DFT results

r2SCAN+rVV10 predicts that ZrO2 [Pbcn] has a calculated Eg (direct) of 4.831 eV. Measurements on ZrO2 (monoclinic, P21/c) find a smallest direct gap of 5.3 eV (electron energy loss spectroscopy). r2SCAN predicts that MgZnSn2O6 [R3] has a hole eff. mass (directional harmonic avg.) of 1.978 m₀. PBE gives Al2NP [P3m1] a cell volume per atom of 15.3 A^3/atom. rev-vdW-DF2 predicts that SnZnO2 [Pmma] has a cell volume per atom of 18.1 A^3/atom. r2SCAN gives Li4Au2SiSn [R3m] a N(E) within ~0.2 eV of EF of 0.240 states/eV per atom. PET-OMat-S (machine-learned potential) predicts that Cu6SeS5 [Cm] has a bulk modulus K of 78 GPa. PBEsol predicts that CsPbCl2Br perovskite [P4/mmm] (uniaxial strain ε = -2% along [100]) has a calculated Eg (direct) of 1.402 eV. Experimentally, unstrained CsPbCl2Br (alloy, Pnma) has a band gap of 2.88 eV. PBEsol+D3(BJ) predicts that Li4SrSe2F2 [P4/mmm] has a calculated Eg (direct) of 1.577 eV. r2SCAN predicts that YSc2N3 [C2/m] (+1.5% (001) biaxial strain) (remark: without LO-TO splitting) has a maximum zone-center phonon frequency (no LO-TO splitting) of 608 cm-1. PBE0@PBE gives MgSiO3 [C2/m] (-3% (100) biaxial strain) a calculated band gap Eg of 7.90 eV. When unstrained MgSiO3 (enstatite, Pbca) is measured, the band gap is 8.8 eV (300 K, normal-incidence specular reflectance). GW (G₀W₀@PBE) gives Li2TaAsO6 [P4/m] a calculated band gap Eg of 2.27 eV. MACE-MPA-0 (machine-learned potential) gives In6S7 [P21/m] a cell volume per atom of 24.1 A^3/atom. In experiments on In6S7 (P21/m), the volume is 22.86 Å³/atom (diffraction). PBE gives Ge7Sn [P3m1] a cell volume per atom of 25.6 A^3/atom. GLLB-SC gives Cd3ZnS3Se [Pm] a hole eff. mass (directional harmonic avg.) of 0.384 m₀. HSE06@PBE predicts that WMoSe4 [P-6m2] (+1% biaxial strain in the (0001) plane) has a calculated band gap Eg of 1.18 eV. In experiments on Mo0.5W0.5Se2 (monolayer, P63/mmc), the optical gap is 1.57 eV (monolayer, 300 K, photoluminescence). MACE-MPA-0 (machine-learned potential) predicts that Pt10AuAlP2 [Pmmm] has a Voigt–Reuss–Hill shear modulus of 56.99 GPa and a Young's modulus (Voigt–Reuss–Hill average) of 157.2 GPa.